DFT results

Formula; Symmetry; System; Method; Result; measured
cubic double perovskite Ba₂ZnUO₆; -; -; DFT (r2SCAN); "density 7.56 g/cm³; energy above competing phases 5 meV/atom; cohesive energy 5.83 eV/atom"; -
beta-Ni₂P₂O₇; -; -; r²SCAN+U; "mean surface energy of the equilibrium shape 0.76 J/m²; sphericity of the equilibrium shape 0.86"; -
Sc5Pb3; P63/mcm; -; DFT (PBEsol); formation energy -0.5 eV/atom; formation enthalpy = -490.4 kJ/mol (high-temperature direct synthesis calorimetry)
monoclinic GeSi₂O₆; C2; -; a learned potential, on slabs that it relaxed and DFT didn't; "mean surface energy of the equilibrium shape, from slabs that a learned potential relaxed and DFT didn't 1.29 J/m²; share of the equilibrium shape on its main form of face, from slabs that a learned potential relaxed and DFT didn't 51 %; flatness of the equilibrium shape, from slabs that a learned potential relaxed and DFT didn't 2.43; elongation of the equilibrium shape, from slabs that a learned potential relaxed and DFT didn't 1.1; sphericity of the equilibrium shape, from slabs that a learned potential relaxed and DFT didn't 0.78"; -
PdGa; P213; -; DFT (r2SCAN); formation energy -0.7 eV/atom; formation enthalpy = -143 kJ/mol, or -0.742 eV per atom (give or take 0.024, by high-temperature direct synthesis calorimetry)
tetragonal GdV₂O₄; I4₁/amd; -; r²SCAN+rVV10; formation energy -3.0 eV/atom; -
cubic LiPa₃O₈; Pm3̄m; -; hybrid DFT (HSE06); theoretical least direct gap 4.28 eV; -
tetragonal Ca₄ZnO₅; I4; -; r²SCAN+rVV10; net magnetic moment 0.0 μB/atom; -
monoclinic K₂(SH)I; P2₁/m; -; r²SCAN+rVV10; bulk modulus 15 GPa; -
orthorhombic CsZnTl₄; Immm; -; DFT (r2SCAN); "density 7.95 g/cm³; energy above competing phases 3 meV/atom; cohesive energy 1.85 eV/atom; states at Fermi level 0.30 per eV per atom"; -
VGe2; P6222; -; DFT (r2SCAN); "density 7.51 g/cm³; energy above competing phases 94 meV/atom; cohesive energy 4.26 eV/atom; states at Fermi level 0.38 per eV per atom"; -
trigonal BaNiTeO₆; P312; (112̄2) surface, spin-restricted; DFT (r2SCAN); surface energy 1.1 J/m2; -